Simulation summary

Crystal & Symmetry & System & Functional & Remark & Result & observed \\
\hline
intermetallic Mg$_3$RhPt$_2$In$_3$ & P31m & neutral antisite platinum on the rhodium sublattice ($\mathrm{Pt_{Rh}}$), supercell of 54 atoms & SCAN+rVV10 & - & DOS within ~0.4 eV of E$_F$ 0.410 states/eV per atom & - \\
intermetallic IrPtNi$_2$Al$_4$ & Cm & palladium on the nickel site ($\mathrm{Pd_{Ni}}$) (next to 8 Al, 4 Ir, 1 Ni and 1 Pt), 1 in every 8 substituted & r²SCAN & - & DOS within ~0.4 eV of E$_F$ 0.411 states/eV per atom & - \\
intermetallic Fe$_4$Pt$_3$Ni & C2/m & - & HSE & doubtful: the cells may be in different spin or electronic states, so their differences needn't come from the stated change & DOS within ~0.4 eV of E$_F$ 0.357 states/eV per atom; degree of spin polarisation around E$_F$ -48.27 %; highest spin magnetic moment among all atomic sites 3.478 Bohr magnetons & - \\
uranium iridium silicide UIr$_2$Si$_2$ & I4/mmm & - & PBEsol+SOC & - & DOS within ~0.4 eV of E$_F$ 1.205 states/eV per atom; highest spin magnetic moment among all atomic sites 1.210 Bohr magnetons; largest absolute orbital contribution to an atom's magnetic moment 1.645 Bohr magnetons & UIr2Si2 (P4/nmm): ordered moment = 0.1 μB (for U, neutron diffraction) \\
intermetallic Nb$_2$MoRu$_4$Ag & P4/mmm & - & GGA-PBEsol & - & DOS within ~0.4 eV of E$_F$ 0.769 states/eV per atom & - \\
Fe6Pt2PdNi & P4mm & Ga substituting for Pt (site 2 of 2), 12.5% Ga & GGA-PBEsol & - & DOS within ~0.4 eV of E$_F$ 0.946 states/eV per atom; degree of spin polarisation around E$_F$ -34.10 %; total spin magnetic moment of the cell 70.21 Bohr magnetons; highest spin magnetic moment among all atomic sites 2.857 Bohr magnetons & - \\
molybdenum diarsenide & C2/m & - & r2SCAN+SOC & - & DOS within ~0.4 eV of E$_F$ 0.363 states/eV per atom & - \\
titanium tin tantalum sulfide TiSn$_2$TaS$_8$ & P2/m & - & r2SCAN+D3(BJ)-ATM & - & DOS within ~0.4 eV of E$_F$ 0.227 states/eV per atom & - \\
V$_3$Ti$_3$C$_5$N & P4/mmm & - & r²SCAN & - & DOS within ~0.4 eV of E$_F$ 0.448 states/eV per atom; degree of spin polarisation around E$_F$ 13.72 %; highest spin magnetic moment among all atomic sites 0.663 Bohr magnetons & - \\
Ru$_2$YGeP & I4mm & - & SG4 & - & DOS within ~0.4 eV of E$_F$ 0.388 states/eV per atom & - \\
intermetallic Nb$_2$MnFe$_2$Al & Cmcm & - & optB88-vdW & - & DOS within ~0.4 eV of E$_F$ 0.930 states/eV per atom; degree of spin polarisation around E$_F$ 27.32 %; highest spin magnetic moment among all atomic sites 1.524 Bohr magnetons & - \\
TaNb4Si3 & C2/c & Ga substituting for Si (next to 8 Nb and 2 Si), 1 in 12 & GGA-PBEsol & - & DOS within ~0.4 eV of E$_F$ 0.558 states/eV per atom & - \\
VPt3Te8 & P-3m1 & neutral Te vacancy (site 1 of 4), 36-atom cell & rVV10 & - & DOS within ~0.4 eV of E$_F$ 0.491 states/eV per atom; degree of spin polarisation around E$_F$ 35.93 %; total spin magnetic moment of the cell 5.983 Bohr magnetons; highest spin magnetic moment among all atomic sites 2.009 Bohr magnetons & - \\
barium zinc nitride Ba$_4$Zn$_4$N & I4/mmm & rubidium on the barium site ($\mathrm{Rb_{Ba}}$), 1 in every 16 substituted & HSE03 & - & DOS within ~0.4 eV of E$_F$ 0.655 states/eV per atom & - \\
intermetallic Pt$_4$Cu$_3$ & I4/mmm & gallium on the platinum site ($\mathrm{Ga_{Pt}}$) (site 1 of 2), 1 in every 20 substituted & r²SCAN & - & DOS within ~0.4 eV of E$_F$ 0.777 states/eV per atom & - \\
intermetallic YFe$_4$Ni$_8$ & C2/m & - & N12 & - & DOS within ~0.4 eV of E$_F$ 1.137 states/eV per atom; degree of spin polarisation around E$_F$ -51.16 %; highest spin magnetic moment among all atomic sites 2.382 Bohr magnetons & - \\
NbSi$_4$C$_5$ & I$\bar{4}$m2 & neutral carbon vacancy ($\mathrm{V_{C}}$) (site 2 of 3), supercell of 50 atoms & r2SCAN+rVV10 & doubtful: the cells may differ in a second way, such as a distortion that only some of them made, so their differences needn't come from the stated change & DOS within ~0.4 eV of E$_F$ 0.274 states/eV per atom & - \\
USiSe & I4/mmm & - & LDA & - & DOS within ~0.4 eV of E$_F$ 1.786 states/eV per atom; degree of spin polarisation around E$_F$ 48.87 %; highest spin magnetic moment among all atomic sites 1.387 Bohr magnetons & - \\
intermetallic W$_2$Pt$_6$CuAg$_3$ & I4mm & - & LDA & - & DOS within ~0.4 eV of E$_F$ 0.643 states/eV per atom & - \\
intermetallic Rh$_3$Co$_7$ & P$\bar{6}$m2 & zinc on the cobalt site ($\mathrm{Zn_{Co}}$) (site 3 of 4), 14.3% Zn substitution & MS-B86bl & - & DOS within ~0.4 eV of E$_F$ 0.891 states/eV per atom; degree of spin polarisation around E$_F$ -36.21 %; total spin magnetic moment of the cell 12.24 Bohr magnetons; highest spin magnetic moment among all atomic sites 1.932 Bohr magnetons & - \\
iridium gallium oxide IrGaO$_4$ & I4$_1$md & neutral iridium vacancy ($\mathrm{V_{Ir}}$), supercell of 24 atoms & HSE & doubtful: the average over energy may be far from the value at the Fermi level itself, and can even change the other way & DOS within ~0.4 eV of E$_F$ 0.197 states/eV per atom & - \\
rock-salt cadmium oxide & - & - & GGA-PBEsol & - & DOS within ~0.4 eV of E$_F$ 0.291 states/eV per atom & - \\
La6GeTe3S2 & C2/m & Se substituting for Te (site 2 of 2), 1 in 9 & HSE & - & DOS within ~0.4 eV of E$_F$ 0.364 states/eV per atom & - \\
intermetallic CaPt$_4$Au$_8$ & C2/m & neutral gold self-interstitial ($\mathrm{Au_{i}}$), supercell of 26 atoms & r2SCAN+SOC & - & DOS within ~0.4 eV of E$_F$ 0.419 states/eV per atom & - \\